r2SCAN gives Li2CaGeO4 in I-42m a centre of the most intense infrared absorption band of 499 cm-1, an absolute infrared intensity of the most intense band of 1216 km/mol, a combined IR intensity of all vibrational modes of 4342 km/mol and a highest polar LO phonon frequency of 819 cm-1.

r2SCAN+SOC gives hole carriers in ZnO (zinc monoxide) in P3m1 (remark: The undoped crystal's own electrons and holes change the coefficient by 10 μV/K or more up to 10¹⁸ per cm³ at 900 K, and the second set's often at heavier doping and lower temperature too. Those values hang on the gap, and on giving electrons and holes the same relaxation time. r2SCAN usually makes a gap too narrow. HSE06 gives these bands a gap of 2.44 eV) a Seebeck coefficient S at T = 600 K and doping concentration 1e+18 cm⁻³ of 746 uV/K, a Seebeck coefficient S at T = 600 K and doping concentration 1e+19 cm⁻³ of 548 uV/K, a Seebeck coefficient S at T = 600 K and doping concentration 1e+20 cm⁻³ of 352 uV/K and a Seebeck coefficient S at T = 600 K and doping concentration 1e+21 cm⁻³ of 171 uV/K.

r2SCAN gives LaYCu2O2Te2 in P4mm a most intense Raman peak of 108 cm-1, a percentage contribution of the strongest mode to the total integrated Raman intensity of 28, a Raman scattering efficiency S of the strongest mode of 450 ×10⁻⁹ per cm per sr, a Raman scattering efficiency integrated over the whole spectrum of 1600 ×10⁻⁹ per cm per sr and a mean ε∞ of 8.06.

r2SCAN predicts that Ag2NiCr3Se8 in R-3m has a per-axis rms displacement of Ag atoms from equilibrium at 298 K of 0.118 angstrom, a per-axis rms displacement of Ni atoms from equilibrium at 298 K of 0.093 angstrom, a per-axis rms displacement of Cr atoms from equilibrium at 298 K of 0.099 angstrom and a per-axis rms displacement of Se atoms from equilibrium at 298 K of 0.100 angstrom.

r2SCAN+U and HSE06 gives CsFe₃(SeO₃)₂F₆ in P3̄m1 a highest polar LO phonon frequency of 840 cm-1.

HSE06+SOC predicts that hole carriers in Sc₂AlF₉ in P3̄m1 has a Seebeck coefficient S at T = 900 K and doping concentration 1e+18 cm⁻³ of 889 uV/K, a Seebeck coefficient S at T = 900 K and doping concentration 1e+19 cm⁻³ of 691 uV/K, a Seebeck coefficient S at T = 900 K and doping concentration 1e+20 cm⁻³ of 492 uV/K and a Seebeck coefficient S at T = 900 K and doping concentration 1e+21 cm⁻³ of 293 uV/K.

r2SCAN gives Sm₃AgSiS₇ in P6₃ a Froehlich coupling parameter of the electron polaron of 1.60, a polaron binding energy for electrons of 53 meV, an electron polaron effective mass of 1.2 m_e, a hole Fröhlich parameter αh of 1.75, a hole polaron binding energy of 58 meV and a hole-polaron mass m_pol of 1.4 m_e.

r2SCAN predicts that Cu₃PSe₂S₂ in Pmn2₁ (remark: signs depend on the cell's orientation) has a second harmonic generation (SHG) coefficient d33 of -112 pm/V, a second harmonic generation (SHG) coefficient d32 of 31.0 pm/V and a second harmonic generation (SHG) coefficient d31 of 11.5 pm/V.

r2SCAN+SOC gives BiSiTe₃ in P3̄1m (remark: The undoped crystal's own electrons and holes change the coefficient by 10 μV/K or more up to 10¹⁹ per cm³ at 600 K and up to 10¹⁹ at 900 K, and the second set's often at heavier doping and lower temperature too. Those values, of which some even have their sign reversed, hang on the gap, and on giving electrons and holes the same relaxation time. r2SCAN usually makes a gap too narrow. HSE06 gives these bands a gap of 0.34 eV) an intrinsic a-axis conductivity per unit relaxation time (σa/τ) at T = 300 K of 0.0073 ×10¹⁸ per Ω m s, an intrinsic a-axis conductivity per unit relaxation time (σa/τ) at T = 600 K of 0.25 ×10¹⁸ per Ω m s, an intrinsic a-axis conductivity per unit relaxation time (σa/τ) at T = 900 K of 1.1 ×10¹⁸ per Ω m s, an undoped electrical conductivity over relaxation time along the c axis at 300 K of 0.0028 ×10¹⁸ per Ω m s, an undoped electrical conductivity over relaxation time along the c axis at 600 K of 0.093 ×10¹⁸ per Ω m s and an undoped electrical conductivity over relaxation time along the c axis at 900 K of 0.44 ×10¹⁸ per Ω m s.

Experiment gives TaON (P21/c) a highest zone-centre phonon of 835 cm⁻¹ (powder, Raman at ambient conditions). r2SCAN gives γ-tantalum oxide nitride (remark: without LO-TO splitting) a highest optical phonon frequency at Γ of 966 cm-1.

r2SCAN predicts that Sc₆IrO₁₂ in R3̄ (T = 600 K) has a cubic anharmonic force as a percentage of the harmonic force at classical thermal displacements of 21, a 100 × τ_4ph⁻¹/τ_total⁻¹ for heat-carrying modes of 21 and a percentage contribution of tunneling to thermal conductivity of 30.

r2SCAN gives Sr₃Co(CN)₃ in P6₃/m a phonon free energy at 50 K of 80 meV/atom, a phonon free energy at 100 K of 77 meV/atom, a phonon free energy at 200 K of 64 meV/atom, a phonon free energy at 298 K of 44 meV/atom, a phonon free energy at 600 K of -55 meV/atom and a phonon free energy at 1000 K of -238 meV/atom.